DFT results

crystal	symmetry	case	experiment	theory	remark	result
W2VS4Te2	P3m1	-	-	HSE06+D3(BJ)	-	maximum spin magnetic moment on a single atom 0.934 Bohr magnetons
HfMoS2Te2	P-6m2	-	-	BEEF-vdW	-	elastic modulus C44 3.69 GPa; ν_VRH 0.238
C28H16N2	C2/c	at 3 GPa	C28H16N2 (C2/c) at ambient pressure: volume 10.38 Å³/atom (190 K, diffraction)	r2SCAN+D4	-	cell volume per atom 8.7 Å3/atom
CH3Cl3Sn	Pnma	at 4 GPa	-	r2SCAN+D3(BJ)	doubtful	hole effective mass (harmonic mean over directions) 1.173 m_e
Zr4ZnC2Bi	P-6m2	+2% biaxial strain in the (10-10) plane	-	GGA-PBEsol	-	cell volume per atom 17.8 Å3/atom
Mo8Al	C2/m	-	-	SevenNet-0 (machine-learned potential)	-	lowest optical phonon frequency at Γ (imaginary shown as negative) 63.79 cm^-1
CuNi2In2	P-3m1	-	-	vdW-DF2	-	electronic DOS in a window of about ±0.2 eV centered on the Fermi energy 0.556 states/eV per atom
CaIrO3-type MgGeO3	-	+0.5% biaxial strain in the (001) plane	unstrained MgGeO3 (Pbca): optical gap 5.68 eV (polycrystal, 295 K, diffuse reflectance)	TASK	-	calculated minimum direct band gap 4.617 eV